Computed values

Formula; Symmetry; Case; Method; Remark; Result; experiment
K6PbGeSe6; Cm; -; WC; -; average volume per atom 32 Å³/atom; -
lead sulphide; P2₁/m, monoclinic; at 6 GPa; PET-OMAD-S (machine-learned potential); -; lowest zone-centre optic mode frequency (negative when imaginary) 24.61 1/cm; -
Zn3HgS2Se2; R3m; -; TASK; -; calculated smallest direct gap 1.881 eV; -
Ti₂Nb₂CN₃; P2/m, monoclinic; -; DFT (r2SCAN); -; average volume per atom 10 Å³/atom; -
In₂Ni₄Ir₂BC; I4/mmm, tetragonal; -; hybrid DFT (HSE06); -; ΔHf -0.2 eV atom⁻¹; -
SnZnLi₂S₂Se₂; C2, monoclinic; -; hybrid DFT (HSE06); -; calculated VBM–CBM gap 2.5 eV; -
Al₂Co₃Ge₂; Immm, orthorhombic; +1% biaxial strain in the (100) plane; CHGNet 0.3.0 (machine-learned potential); without LO-TO splitting; highest-frequency Γ mode without LO–TO splitting 263 1/cm; -
AlGaAsSb; Pmc2₁, orthorhombic; -; DFT (r2SCAN); -; hole eff. mass (directional harmonic avg.) 0.173 m_e; -
B2 IrAl; Pm-3m; -0.75% uniaxial strain along [001]; r2SCAN-L; -; average volume per atom 14 Å³/atom; -
BaRbP; P6₃/mmc, hexagonal; -; DFT (PBEsol); -; average electron effective mass 0.28 m_e; -
low-cristobalite AlPO4; C2221; -; DFT (r2SCAN); -; average volume per atom 15 Å³/atom; AlPO4 (P3121): volume 12.89 Å³/atom (diffraction)
HfZrGe2; R-3m; on the lattice of HfTiGe2; DFT (PBEsol); -; bulk resistivity at room temperature 29 uOhm cm; -
ScGaAlN3; Imm2; -2% biaxial strain in the (001) plane; DFT (r2SCAN); -; "maximum first-shell bond length around nitrogen 2.193 Å; out-of-plane strain normal to (001) 0.940 %"; -
LaAgN; P4/nmm; -; HISS; -; B0 92 GPa; -
TaAg₃Se₄; P-43m, cubic; -; LAK; doubtful: it includes the strain energy of another functional's geometry; ΔHf -0.5 eV atom⁻¹; -
ZnHgS₂; P3m1, trigonal; -; vdW-DF3-opt1; -; ΔHf -0.5 eV atom⁻¹; -
carbon bisulfide; Pa-3, cubic; -; rev-vdW-DF2; without LO-TO splitting; highest-frequency Γ mode without LO–TO splitting 1491 1/cm; CS2 (Cmce): highest zone-centre phonon 1530 cm⁻¹ (ATR infrared)
Cu₂CaSiS₄; I-42m, tetragonal; -; DFT-LDA; -; lowest zone-centre optic mode frequency (negative when imaginary) 53.60 1/cm; -
NbTaCaO₆; Cm, monoclinic; -; DFT (PBEsol); -; ΔHf -3.0 eV atom⁻¹; -
Al₂Ga₂YLa; P-3m1, trigonal; -; MS2; -; calculated VBM–CBM gap 0.0 eV; -
InPS2Se2; P1; -; DFT (r2SCAN); -; average electron effective mass 1.04 m_e; -
famatinite Cu₃SbS₄; -; -2% uniaxial strain along [100]; hybrid DFT (HSE06); doubtful; calculated VBM–CBM gap 0.8 eV; unstrained Cu3SbS4 (famatinite, I-42m): band gap 0.74 eV (298 K)
BaAgP; I41md; -; DFT (r2SCAN); -; ΔHf -0.9 eV atom⁻¹; -
In₄Zn₄SrBa₃; Pm, monoclinic; -; PET-OMAD-S (machine-learned potential); -; "modulus of rigidity (Hill average) 17.95 GPa; polycrystalline Young's modulus (Hill) 45.58 GPa; highest Γ-point phonon frequency of the simulation cell 141.6 1/cm; energy relative to the composition-weighted average of BaZnIn and SrZnIn in their C2/m forms 5.570 meV per atom; Poisson's ratio (Hill) 0.270; longitudinal sound velocity vl (polycrystalline) 3.034 km/s"; -